{"compound": "ScZrTi", "space_group": "P-6m2", "method": "DFT (r2SCAN)", "heat of formation [eV per atom]": 0.07}
{"compound": "GeNbSe", "space_group": "P4/nmm", "method": "r2SCAN, for the best-conducting or the mean polarisation", "remark": "above a zero of ε1 at 1.08 eV that is too damped to count", "lowest plasmon energy ħω_p (highest-conductivity or averaged polarization) [eV]": 19.60}
{"compound": "GeSi2O6", "space_group": "P212121", "system": "(012)-oriented surface", "method": "DFT (r2SCAN)", "remark": "may be polar", "surface energy σ [J m⁻²]": 1.98}
{"compound": "YP3N6", "space_group": "Fdd2", "system": "temperature: 300", "method": "Boltzmann equation in r2SCAN", "r2SCAN direction-averaged lattice thermal conductivity κL at 300 K [W/m·K]": 10.0, "r2SCAN BTE phonon thermal conductivity κph in the direction of poorest heat conduction at 300 K [W/m·K]": 8.74, "r2SCAN Boltzmann-transport lattice thermal conductivity anisotropy (highest/lowest direction) at 300 K": 1.30, "average phonon linewidth-to-frequency ratio at 300 K from the Boltzmann transport equation with r2SCAN [%]": 1.10, "off-diagonal fraction κOD/κL at 300 K (BTE, r2SCAN) [%]": 6.00}
{"compound": "Ag2GeS3", "space_group": "Cmc21", "expt.": "optical gap 2.04 eV (extrapolated as for an indirect gap, at an unstated temperature, by diffuse reflectance, on a polycrystalline sample)", "method": "hybrid DFT (HSE06)", "calculated bandgap [eV]": 1.64}
{"compound": "Ta2CAs2", "space_group": "R-3m", "method": "rev-vdW-DF2", "net magnetization [μ_B/atom]": 0.00}
{"compound": "ScCrBC", "space_group": "P63mc", "method": "DFT (r2SCAN)", "density ρ [g/cm^3]": 4.58, "signed distance to the hull of all other phases (positive above) [meV/atom]": 98, "cohesive energy of the solid [eV per atom]": 5.79, "D(EF) [per eV per atom]": 0.28}
{"compound": "langbeinite-type Cs2Ni2Mo3O12", "method": "r2SCAN+U", "bulk modulus B0 [GPa]": 50}
{"compound": "CaC2-type lanthanum dicarbide", "system": "gap: HSE06", "method": "r2SCAN, with independent particles", "layer thickness d (OD = 3, λ = 193 nm) [nm]": 108, "film n at 193 nm": 2.28, "k_film(193 nm)": 0.96}
{"compound": "Ba2CeS4", "space_group": "Pbam", "method": "r2SCAN+rVV10", "net magnetization [μ_B/atom]": 0.00}
{"compound": "AlSiP", "space_group": "P3m1", "method": "DFT (r2SCAN)", "ε∞ (r2SCAN)": 8.91}
{"compound": "CaIr4Sn2Sb9As", "space_group": "P1", "method": "r2SCAN+rVV10", "volume [A^3/atom]": 23.4}